crystal, space group, system, method, remark, result, experiment
YNiAl4Si2, R-3m, -, hybrid DFT (HSE06), -, density of states within about 0.2 eV of the Fermi level 0.172 states/eV per atom, -
NiZrGeAs, P4/nmm, -, PET-OMat-S (machine-learned potential), -, elastic constant C44 86.45 GPa; Poisson's ratio (Hill average) 0.237; longitudinal speed of sound in a polycrystal 5.551 km/s; transverse speed of sound in a polycrystal 3.257 km/s; elastic Debye temperature 424.2 K, -
In4S2SeTe3, Imm2, -, MACE-MPA-0 (machine-learned potential), -, formation energy -0.24 eV per atom, -
Ti5Ga6, Cmmm, -, DFT (r2SCAN), -, density 6.280 g/cm³; mean distance to the nearest neighbour 2.582 Å; lattice constant a 4.071 Å; lattice constant b 27.93 Å; lattice constant c 3.059 Å; mean distance from the Ga site to its first shell of neighbours 2.498 Å, -
Na2TlPO4, I-42m, -, DFT (PBEsol), -, volume 14.4 Å³ per atom, -
La2Ni2Au3, C2/m, -, MACE-MPA-0 (machine-learned potential), without LO-TO splitting, highest zone-center phonon frequency 145 cm⁻¹, -
Au3BiTe4, C2/m, -, PET-OMat-S (machine-learned potential), -, volume 28.1 Å³ per atom, -
Nb3V3RhGa, R3, -, PET-OMat-S (machine-learned potential), -, elastic constant C44 73.34 GPa; Poisson's ratio (Hill average) 0.330; longitudinal speed of sound in a polycrystal 5.724 km/s; transverse speed of sound in a polycrystal 2.884 km/s; elastic Debye temperature 385.3 K, -
In6AsSb5, Pmm2, -, DFT (PBEsol), without LO-TO splitting, highest zone-center phonon frequency 203 cm⁻¹, -
TaIrCuAl5, P3m1, -, rev-vdW-DF2, doubtful: it includes the strain energy of another functional's geometry, formation energy -0.31 eV per atom, -
TiNb4Mo, F-43m, fixed TiV4Mo cell, DFT (r2SCAN), -, Poisson's ratio (Hill average) 0.406; longitudinal speed of sound in a polycrystal 6.976 km/s; transverse speed of sound in a polycrystal 2.771 km/s; elastic Debye temperature 384.6 K, -
Ga7AlS8, P3m1, (0001) in-plane biaxial strain of -1%, rVV10, -, "hole mass (harmonic mean over directions) 0.437 m_e; energy relative to the unstrained cell 1.851 meV/atom; mean in-plane stress, positive in tension -1.349 GPa", -
Mg2Mo4NiRh5, I4/mmm, (001) in-plane biaxial strain of +2%, PET-OMat-S (machine-learned potential), -, volume 14.9 Å³ per atom, -
BaAuAg, C2/m, -, vdW-DF-C09, -, density of states within about 0.2 eV of the Fermi level 0.393 states/eV per atom, -
BaSrHfS4, Cmmm, -, BLYP, doubtful, mean electron effective mass 0.26 electron masses, -
CuNb13O33, C2/m, "+4.5% biaxial strain parallel to (100), zero out-of-plane strain", PET-MAD-S 1.6 (machine-learned potential), -, "energy relative to the unstrained cell 54.68 meV/atom; mean in-plane stress, positive in tension 11.86 GPa", -
NbCr3Al2C2, P3m1, (0001) in-plane biaxial strain of -1%, hybrid DFT (HSE06), "doubtful: the average over energy may be far from the value at the Fermi level itself, and can even change the other way", density of states within about 0.2 eV of the Fermi level 0.309 states/eV per atom, -
HfFeRhAl, F-43m, -, DFT (PBEsol), -, volume 14.1 Å³ per atom, -
Ca2AuCu4As3, P-4m2, (001) in-plane biaxial strain of +2.4%, DFT (PBEsol), doubtful, energy relative to the unstrained cell 6.257 meV/atom, -
Ta4ZrTe10, R3m, -, rVV10, -, formation energy -0.33 eV per atom, -
Zn3SiS2F6, P-3m1, -, HSE06+D3, -, lattice constant a 7.110 Å; lattice constant c 4.453 Å; density 3.426 g/cm³; mean distance to the nearest neighbour 1.897 Å, -
LiGeBiSe3, P3m1, -, DFT (PBEsol), -, calculated smallest direct gap 0.741 eV, -
Ca2AuP, R3m, -, hybrid DFT (HSE06), -, elastic Debye temperature 216.8 K, -
C24H16, P21, -, rVV10, -, lattice constant a 6.123 Å; lattice constant b 7.155 Å; lattice constant c 16.68 Å; density 1.390 g/cm³; mean distance to the nearest neighbour 1.152 Å; β of the conventional cell 95.79 °, "a = 6.157, b = 7.252, c = 16.757 Å (single crystal, single-crystal X-ray diffraction, on the paper's own axes)"
VTi2Si2C5, P3m1, "+3% biaxial strain parallel to (11-20), zero out-of-plane strain", DFT (PBEsol), -, net magnetic moment 0.05 μB per atom, -
D022 VPt3, I4/mmm, (001) in-plane biaxial strain of -2.4%, DFT (r2SCAN), -, "density of states within about 0.2 eV of the Fermi level 0.711 states/eV per atom; mean Fermi velocity 4.358 10⁵ m/s; spin polarisation near the Fermi level 35.04 %; largest spin moment on one atom 1.202 μB; energy relative to the unstrained cell 22.48 meV/atom; mean in-plane stress, positive in tension -10.54 GPa", "unstrained VPt3 (phase not stated): ordered moment 1 μB (for V, 1.7 K, atomically ordered)"
RuFeCoGa, F-43m, -, DFT (PBEsol), -, density of states within about 0.4 eV of the Fermi level 0.769 states/eV per atom; spin polarisation near the Fermi level 24.45 %; largest spin moment on one atom 2.789 μB, -
PbHg4Se2Te3, C2/m, -, DFT (PBEsol), -, volume 26.5 Å³ per atom, -
C6Cl2N2S4, P21/c, -, r2SCAN+D3(BJ), -, volume 16.6 Å³ per atom, "volume 16.90 Å³/atom (293 K, diffraction)"
TaNbN2, Cm, at 12 GPa, WC, -, density of states within about 0.2 eV of the Fermi level 0.257 states/eV per atom, -
SrPd2CdAl, I-4m2, fixed SrPd2GaAl cell, DFT (LDA), -, density of states within about 0.2 eV of the Fermi level 0.425 states/eV per atom, -
Cu5Co7, P3m1, -, DFT (r2SCAN), -, net magnetic moment 1.01 μB per atom, -